First-principles data

Sr2BiTaO6 (Amm2) | PBEsol | lattice parameter a: 8.172 Å | b lattice parameter: 6.165 Å | c-axis length: 6.510 Å | density ρ: 6.695 g/cm^3 | avg. NN distance r$_{NN}$: 2.083 Å | min. Bi–1NN distance: 2.206 Å
Ti$_2$HfCN$_2$ (P3m1) | PBEsol | lattice parameter a: 3.082 Å | c-axis length: 7.485 Å | density ρ: 8.476 g/cm^3 | avg. NN distance r$_{NN}$: 2.152 Å
ordered MoS$_{1.5}$Se$_{0.5}$ (P3m1), -1.5% biaxial strain in the (0001) plane | PBE+D3(BJ) | lattice parameter a: 3.131 Å | c-axis length: 12.30 Å | density ρ: 5.838 g/cm^3 | avg. NN distance r$_{NN}$: 2.411 Å | min. Se–1NN distance: 2.511 Å | longest Se bond length in the first coordination shell: 2.511 Å
V2WMoTe8 (P3m1), +1% biaxial strain in the (0001) plane | rev-vdW-DF2 | lattice parameter a: 3.594 Å | c-axis length: 27.39 Å | density ρ: 7.599 g/cm^3 | avg. NN distance r$_{NN}$: 2.724 Å | min. W–1NN distance: 2.745 Å | longest W bond length in the first coordination shell: 2.747 Å
ordered Co$_2$Si$_{0.5}$Ge$_{0.5}$ (P$\bar{6}$m2) | PBEsol | lattice parameter a: 3.898 Å | c-axis length: 4.883 Å | density ρ: 8.695 g/cm^3 | avg. NN distance r$_{NN}$: 2.300 Å
Mo3Sb7 (Im-3m) | r²SCAN | lattice parameter a: 9.620 Å | density ρ: 8.507 g/cm^3 | avg. NN distance r$_{NN}$: 2.811 Å | min. Sb–1NN distance: 2.796 Å | longest Sb bond length in the first coordination shell: 3.094 Å [experimental value: a = 9.591 Å (Ir3Ge7 type)]
ordered In$_{0.5}$Al$_{0.5}$P (P$\bar{4}$m2), +0.8% biaxial strain in the (001) plane | PBE | lattice parameter a: 4.075 Å | c-axis length: 5.679 Å | density ρ: 3.587 g/cm^3 | avg. NN distance r$_{NN}$: 2.449 Å | min. P–1NN distance: 2.412 Å | longest P bond length in the first coordination shell: 2.559 Å
CoNiGe$_2$ (Pmc2$_1$), -1.5% biaxial strain in the (100) plane | PBE | lattice parameter a: 3.491 Å | b lattice parameter: 5.860 Å | c-axis length: 5.233 Å | density ρ: 8.155 g/cm^3 | avg. NN distance r$_{NN}$: 2.339 Å | min. Co–1NN distance: 2.334 Å
VGa$_3$ (Pm$\bar{3}$n) | PBEsol (remark: not the ground state; doubtful) | lattice parameter a: 5.004 Å | avg. NN distance r$_{NN}$: 2.576 Å | min. Ga–1NN distance: 2.502 Å | longest Ga bond length in the first coordination shell: 3.065 Å
EuPtAl9 (P63/mmc) | PBE+U | lattice parameter a: 7.658 Å | c-axis length: 8.200 Å
MoPt$_2$Si$_3$ (Pmc2$_1$), -2.25% uniaxial strain along [001] | PBE | lattice parameter a: 3.547 Å | b lattice parameter: 9.265 Å | c-axis length: 5.400 Å | density ρ: 10.67 g/cm^3 | avg. NN distance r$_{NN}$: 2.447 Å | min. Si–1NN distance: 2.393 Å [experimental value: MoPt2Si3 (Pmc21): a = 3.484, b = 9.151, c = 5.482 Å (293 K, diffraction, on the paper's own axes)]
ordered LaGa$_{0.5}$Al$_{0.5}$O$_3$ (C2/m) | LDA | lattice parameter a: 9.293 Å | b lattice parameter: 5.359 Å | c-axis length: 5.408 Å | density ρ: 7.128 g/cm^3 | avg. NN distance r$_{NN}$: 1.993 Å | lattice angle β of the conventional cell: 125.5 °
InGaN2 (Pmn21), +1% biaxial strain in the (001) plane | PBE | lattice parameter a: 3.421 Å | b lattice parameter: 6.005 Å | c-axis length: 5.445 Å | density ρ: 6.312 g/cm^3 | avg. NN distance r$_{NN}$: 2.022 Å | min. Ga–1NN distance: 1.961 Å
Pb2TiSnO6 (P4/mmm) | PBEsol | lattice parameter a: 5.645 Å | c-axis length: 4.016 Å | density ρ: 8.786 g/cm^3 | avg. NN distance r$_{NN}$: 2.139 Å | min. O–1NN distance: 1.944 Å | longest O bond length in the first coordination shell: 2.047 Å
ordered AlP$_{0.5}$As$_{0.5}$ (R3m), at 1 GPa | PBE | lattice parameter a: 3.954 Å | c-axis length: 19.38 Å | density ρ: 3.035 g/cm^3 | avg. NN distance r$_{NN}$: 2.399 Å | min. P–1NN distance: 2.376 Å | longest P bond length in the first coordination shell: 2.403 Å
SrZrZn$_4$Sb$_4$ (P2/m) | PBEsol | lattice parameter a: 6.959 Å | b lattice parameter: 4.488 Å | density ρ: 6.370 g/cm^3 | avg. NN distance r$_{NN}$: 2.736 Å | lattice angle β of the conventional cell: 90.86 ° | min. Sb–1NN distance: 2.622 Å
BaScIr$_6$Si$_4$ (P6/mmm), at 12 GPa | PBEsol | lattice parameter a: 5.470 Å | c-axis length: 7.221 Å | density ρ: 12.85 g/cm^3 | avg. NN distance r$_{NN}$: 2.507 Å | min. Sc–1NN distance: 3.158 Å | longest Sc bond length in the first coordination shell: 3.611 Å
Sr$_2$LaMn$_3$O$_7$ (Pmmm) | PBE+U | lattice parameter a: 3.869 Å | b lattice parameter: 4.109 Å | c-axis length: 11.86 Å
Pd$_2$In$_3$ (P$\bar{3}$m1) | PBEsol | lattice parameter a: 4.529 Å | c-axis length: 5.527 Å | density ρ: 9.425 g/cm^3 | avg. NN distance r$_{NN}$: 2.741 Å [experimental value: a = 4.52, c = 5.49 Å (D5_13)]
YNbCoNi (Amm2), at 6 GPa | r²SCAN | lattice parameter a: 3.965 Å | b lattice parameter: 3.145 Å | c-axis length: 10.15 Å | density ρ: 7.856 g/cm^3 | avg. NN distance r$_{NN}$: 2.590 Å | average Ni-site bond length (11 nearest neighbors): 2.750 Å
Ni4GeSi3 (R3), +0.5% biaxial strain in the (0001) plane | PBEsol | lattice parameter a: 6.395 Å | c-axis length: 7.856 Å | density ρ: 7.012 g/cm^3 | avg. NN distance r$_{NN}$: 2.363 Å | min. Ni–1NN distance: 2.348 Å | longest Ni bond length in the first coordination shell: 2.845 Å
tetragonal BaNi2As2 (I4/mmm), +1% uniaxial strain along [001] | PBE | lattice parameter a: 4.144 Å | c-axis length: 11.97 Å | density ρ: 6.535 g/cm^3 | avg. NN distance r$_{NN}$: 2.586 Å | min. As–1NN distance: 2.366 Å | longest As bond length in the first coordination shell: 2.366 Å [experimental value: unstrained BaNi2As2 (I4/mmm): a = 4.141, c = 11.642 Å (single crystal, 295 K, single-crystal X-ray diffraction)]
Zn$_3$S$_2$Se (R3) | r²SCAN | lattice parameter a: 6.701 Å | c-axis length: 19.05 Å | density ρ: 4.561 g/cm^3 | avg. NN distance r$_{NN}$: 2.351 Å
Ta$_2$WRu (P4/mmm), -1.5% uniaxial strain along [110] | PBEsol | lattice parameter a: 3.161 Å | c-axis length: 6.377 Å | density ρ: 16.86 g/cm^3 | avg. NN distance r$_{NN}$: 2.724 Å | min. Ta–1NN distance: 2.723 Å | longest Ta bond length in the first coordination shell: 2.768 Å
PbGe3Te4 (Cm) | PBEsol | lattice parameter a: 12.19 Å | b lattice parameter: 8.558 Å | c-axis length: 4.314 Å | density ρ: 6.907 g/cm^3 | avg. NN distance r$_{NN}$: 2.878 Å | lattice angle β of the conventional cell: 91.10 °
NaLaFeTaO$_6$ (F$\bar{4}$3m), at 6 GPa | PBEsol (remark: doubtful) | lattice parameter a: 7.621 Å | density ρ: 7.424 g/cm^3 | avg. NN distance r$_{NN}$: 2.037 Å | min. Na–1NN distance: 2.695 Å | longest Na bond length in the first coordination shell: 2.695 Å | relative change in volume ΔV/V$_0$: -8.148 %
BiTaSe$_4$ (P$\bar{6}$m2), -1.5% biaxial strain in the (0001) plane | PBE+D3(BJ) | lattice parameter a: 3.503 Å | c-axis length: 13.32 Å | density ρ: 8.282 g/cm^3 | avg. NN distance r$_{NN}$: 2.745 Å | min. Bi–1NN distance: 2.876 Å | longest Bi bond length in the first coordination shell: 2.876 Å
MgFeSiO$_4$ olivine | PBE+U | lattice parameter a: 10.51 Å | b lattice parameter: 6.137 Å | c-axis length: 4.808 Å
ordered CdSe$_{0.75}$Te$_{0.25}$ (P3m1) | PBE | lattice parameter a: 4.461 Å | c-axis length: 14.57 Å | density ρ: 5.384 g/cm^3 | avg. NN distance r$_{NN}$: 2.707 Å | min. Se–1NN distance: 2.682 Å | longest Se bond length in the first coordination shell: 2.711 Å
InFe$_3$O$_6$ (R3), -1% biaxial strain in the (0001) plane | PBEsol | lattice parameter a: 5.084 Å | c-axis length: 13.97 Å | density ρ: 6.026 g/cm^3 | avg. NN distance r$_{NN}$: 1.942 Å | min. O–1NN distance: 1.920 Å | longest O bond length in the first coordination shell: 2.255 Å
Ru$_8$Fe$_4$B (Fd$\bar{3}$m) | PBE | lattice parameter a: 10.99 Å
Ruddlesden–Popper bilayer strontium ruthenate (I4/mmm), -3.6% uniaxial strain along [001] | PBEsol | lattice parameter a: 3.944 Å | c-axis length: 19.57 Å | density ρ: 6.293 g/cm^3 | avg. NN distance r$_{NN}$: 2.080 Å | min. Ru–1NN distance: 1.927 Å | longest Ru bond length in the first coordination shell: 1.973 Å [experimental value: unstrained Sr3Ru2O7 (Sr3Ti2O7 type, I4/mmm): a = 3.89, c = 20.552 Å]